Computed values

Q: What does PBE+U give for MnLiRb$_{3}$O$_{4}$ (space group C2/c, monoclinic)?
A: The magnetization M is 0.33 μB per atom.

Q: What does DFT-PBE give for Ni2In-type SnMn$_{2}$ (-0.5% uniaxial strain along [1-100])?
A: The magnetization M is 2.00 μB per atom.
Measurements on unstrained SnMn2 (P63/mmc) find a saturation moment per atom of 0.9 μB.

Q: What does hybrid DFT (HSE06) give for manganous pyrophosphate (Mn$_{2}$P$_{2}$O$_{7}$) (space group P2$_{1}$/c, monoclinic) (+1.6% biaxial strain in the (001) plane) (remark: not the ground state)?
A: The magnetization M is 0.91 μB per atom.

Q: What does TASK give for CdCl2-type nickel dichloride (+2% biaxial strain in the (0001) plane)?
A: The magnetization M is 0.67 μB per atom.

Task: estimate the DFT-PBE result for MnCu5 (space group P2/m) (+1.5% uniaxial strain along [001]).
Answer: magnetization M 0.60 μB per atom

Q: What does DFT-PBE give for Ni$_{3}$CoB$_{2}$ (space group Fmm2, orthorhombic) (+0.75% biaxial strain in the (001) plane)?
A: The magnetization M is 0.15 μB per atom.

Q: What does PBE+U give for AgCrF3 (space group I4/mcm) (spins alternating (101) planes)?
A: The magnetization M is 0.02 μB per atom.

Task: estimate the PBE+U result for FeNiSi2O6 (space group C2/c).
Answer: magnetization M 0.60 μB per atom

Q: What does PW91 give for full-Heusler AlFeCo$_{2}$?
A: The magnetization M is 1.24 μB per atom.
Measurements on it find a saturation moment per atom of 1.3 μB (Heusler, polycrystal, 4.2 K, SQUID magnetometry).

Q: What does DFT-PBEsol give for AlFeLa$_{2}$O$_{6}$ (space group P4/mmm, tetragonal) (remark: doubtful)?
A: The magnetization M is 0.25 μB per atom.

Q: What does DFT-PBE give for NiPt (space group R-3m) (-1% biaxial strain in the (0001) plane)?
A: The magnetization M is 0.48 μB per atom.
Measurements on unstrained Ni0.5Pt0.5 (alloy, Fm-3m) find a saturation moment per atom of 0.22 μB (average moment per atom).

Task: estimate the DFT-PBE result for AlFe$_{4}$CuSe$_{8}$ (space group F$\bar{4}$3m, cubic) (on the lattice of CuCo4AlSe8).
Answer: magnetization M 0.29 μB per atom

Q: What does rSCAN give for Co5Pt3Pd2 (space group P2/m) (spins ferromagnetic)?
A: The magnetization M is 1.20 μB per atom.

Task: estimate the PBE+U result for MgMnSe2 (space group P-4m2) (at 0.5 GPa).
Answer: magnetization M 0.00 μB per atom

Task: estimate the PBE+U result for CrInBaO$_{4}$ (space group P$\bar{6}$, hexagonal).
Answer: magnetization M 0.14 μB per atom

Q: What does DFT (LDA) give for Ni$_{3}$CdO$_{4}$ (space group Pm$\bar{3}$m, cubic) (remark: doubtful)?
A: The magnetization M is 0.00 μB per atom.

Q: What does DFT (LDA) give for Ru$_{2}$PtMn$_{3}$Sb$_{3}$ (space group P3m1, trigonal)?
A: The magnetization M is 0.96 μB per atom.

Task: estimate the DFT-PBEsol result for gaspéite (nickel(II) carbonate) (-0.5% biaxial strain in the (0001) plane).
Answer: magnetization M 0.00 μB per atom

Task: estimate the HSEsol result for VNBr (space group Cmmm, orthorhombic) (at 6 GPa).
Answer: magnetization M 0.22 μB per atom

Q: What does DFT (LDA) give for MnCdTe$_{2}$ (space group P4/mmm, tetragonal) (remark: not the ground state)?
A: The magnetization M is 1.16 μB per atom.

Task: estimate the DFT (r2SCAN) result for CdMn (space group Pm$\bar{3}$m, cubic).
Answer: magnetization M 0.00 μB per atom

Task: estimate the DFT-PBE result for Cd$_{2}$Pt$_{2}$VCr (space group Cm, monoclinic).
Answer: magnetization M 0.00 μB per atom

Q: What does DFT-PBE give for CoMnB$_{2}$ (space group Pmn2$_{1}$, orthorhombic)?
A: The magnetization M is 0.50 μB per atom.
As measured, Co0.5Mn0.5B (alloy, Pnma) has a saturation moment per atom of 0.4245 μB (VSM).

Q: What does PBE+U give for Fe$_{2}$SrGe$_{2}$O$_{8}$ (space group P$\bar{3}$, trigonal)?
A: The magnetization M is 0.00 μB per atom.

Task: estimate the DFT-PBEsol result for MoTi2VO8 (space group Cmm2).
Answer: magnetization M 0.24 μB per atom

Q: What does DFT-PBEsol give for Fe5B2Ge (space group I4/mcm)?
A: The magnetization M is 1.14 μB per atom.

Q: What does DFT (r2SCAN) give for H$_{2}$MnFeO$_{4}$ (space group Pmc2$_{1}$, orthorhombic) (-1.5% uniaxial strain along [010], other dimensions held)?
A: The magnetization M is 0.12 μB per atom.

Q: What does DFT-PBE give for HfTi$_{2}$PbO$_{6}$ (space group P4/mmm, tetragonal)?
A: The magnetization M is 0.00 μB per atom.

Task: estimate the PBE+U result for VTa$_{2}$FeO$_{8}$ (space group Imm2, orthorhombic).
Answer: magnetization M 0.25 μB per atom

Q: What does DFT (LDA) give for TiNb3Co4 (space group P4/mmm) (+2% biaxial strain in the (001) plane)?
A: The magnetization M is 0.00 μB per atom.

Task: estimate the PBE+U result for MoMnPb$_{2}$O$_{6}$ (space group C2/m, monoclinic).
Answer: magnetization M 0.00 μB per atom

Task: estimate the DFT-PBE result for samarium(II) telluride (SmTe) (space group Fm$\bar{3}$m, cubic).
Answer: magnetization M 2.97 μB per atom